Calculations on ordered ReS₁.₅Se₀.₅ (P3m1, #156) with MS2 (remark: doubtful: it includes the strain energy of another functional's geometry) yield an energy of formation of -0.2 eV per atom.

Calculations on EuPdCdCu (F-43m) with MACE-MPA-0 (machine-learned potential) yield an energy of formation of -0.3 eV per atom.

With PET-OMat-S (machine-learned potential), we obtain for ordered TiTa₀.₅Nb₀.₅W₂ (P2/m, #10) an energy of formation of 0.0 eV per atom.

With DFT (LDA), we obtain for AlGaBP₃ (P6₃mc, #186) (remark: doubtful: it includes the strain energy of another functional's geometry) an energy of formation of 0.1 eV per atom.

Calculations on ordered AlP₀.₅As₀.₅ (R3m, #160) with DFT-PBE yield an energy of formation of -0.6 eV per atom.

Calculations on ordered Hf₀.₅Zr₀.₅O₂ (Cmmm, #65) with PW91 (remark: doubtful: it includes the strain energy of another functional's geometry) yield an energy of formation of -3.6 eV per atom.

Calculations on BaSeO₄ (F4̄3m, #216) with DFT-PBE yield an energy of formation of -1.4 eV per atom. In experiments on BaSeO4 (Pnma), the formation enthalpy is -1150 kJ/mol.

With DFT-PBEsol, we obtain for Pt₂SiO₄ (Fd3̄m, #227) an energy of formation of -0.7 eV per atom.

With PET-OMat-S (machine-learned potential), we obtain for Al₂RhCu (P4/mmm, #123) an energy of formation of -0.6 eV per atom.

With SevenNet-0 (machine-learned potential), we obtain for VWN₂ (P3̄m1, #164) an energy of formation of -0.7 eV per atom.

With DFT (r2SCAN), we obtain for B2 ZnY (Pm3̄m, #221) an energy of formation of -0.4 eV per atom. As measured, ZnY (Pm-3m) has a formation enthalpy of -89.7 kJ/mol (give or take 0.023, extrapolated from higher temperatures, at 298 K, from the vapour pressure of zinc).

Calculations on ordered GaTe₀.₅S₀.₅ (Ima2, #46) with DFT-PBE yield an energy of formation of -0.3 eV per atom.